Calculated properties

Mg2SnSiO6 [R3] by MACE-MPA-0 (machine-learned potential) -> volume 10.4 Å³ per atom
Mg6SiGe2 [Immm], neutral Si interstitial, 36-atom cell, from the pure elements by LDA -> formation energy 2.61 eV
hexagonal barium sulfide(11-20) surface [P63/mmc], 8.7 Å film by MACE-MPA-0 (machine-learned potential) -> surface energy 0.54 J/m²
trigonal cadmium mercury sulfide CdHg5S6 [P31m] by PET-OMat-S (machine-learned potential) -> shear modulus (Hill average) 16.15 GPa, Young's modulus (Hill average) 43.78 GPa, highest zone-centre vibration of the computed cell 268.5 cm⁻¹, energy of mixing from CdS and HgS in the P63mc structure 1.548 meV/atom, Poisson's ratio (Hill average) 0.355, longitudinal speed of sound in a polycrystal 3.271 km/s
orthorhombic tantalum tungsten molybdenum sulfide TaWMo2S8 [Pmm2], Cl on the S site (next to 1 Mo and 2 W), 1 in 16 by r2SCAN+rVV10 -> density of states within about 0.4 eV of the Fermi level 0.296 states/eV per atom
Sn2PtS4Se2, Sb on the Se site in a sheet, 1 in 6 by GGA-PBEsol -> largest spin moment on one atom 0.130 μB
2H-CuGaO2 [P63/mmc], neutral Li interstitial, 32-atom cell, from the pure elements by GGA-PBEsol -> formation energy 0.74 eV
fcc titanium, neutral monovacancy, 36-atom cell, from the pure elements by GFN1-xTB (tight binding) -> formation energy 0.67 eV; vs measured: Ti (P63/mmc): vacancy formation energy = 1.27 eV
tetragonal intermetallic IrPt4 [I4/m], Ga on the Pt site, 4.17% Ga by rev-vdW-DF2 -> density of states within about 0.4 eV of the Fermi level 1.334 states/eV per atom
trigonal scandium lutetium aluminum oxide ScLuAl2O6 [P-3m1], Cl on the O site (site 1 of 3), 1 in 18 by r²SCAN -> lattice constant a 3.314 Å, lattice constant c 11.87 Å, mean distance from the doped site to its nearest neighbour 2.188 Å, change in volume per atom 4.406 %
rhombohedral magnesium zinc oxide MgZnO2 [R-3m], Cl on the O site, 1 in 14 by GGA-PBEsol -> lattice constant a 3.078 Å, lattice constant c 14.96 Å, mean distance from the doped site to its 6 nearest neighbours 2.420 Å, change in volume per atom 7.367 %
rhombohedral GST124 [R3m], Au on the Ge site, 1 in 4 by PET-OMat-S (machine-learned potential) (remark: doubtful: it includes the strain energy of another functional's geometry) -> substitution energy 0.32 eV
Sn2GeSeTe2 [P3m1], (11-20) surface, 4.3 Å film by GGA-PBEsol -> surface energy 0.27 J/m²
tetragonal strontium ruthenium arsenide SrRu2As2(1 0 0) surface [I4/mmm], 4.2 Å film by GGA-PBEsol (remark: doubtful) -> density of states within about 0.2 eV of the Fermi level 0.726 states/eV per atom
alpha-PbO2-type germania(0 0 1) surface, 7.3 Å film by PBE0@PBE -> theoretical smallest direct gap 4.545 eV; vs measured: bulk GeO2 (rutile, P42/mnm): band gap = 4.68 eV (10 K, optical absorption)
rhombohedral intermetallic RhCo(10-11) surface [R-3m], 6.7 Å film by r²SCAN -> magnetic moment 1.37 μB per atom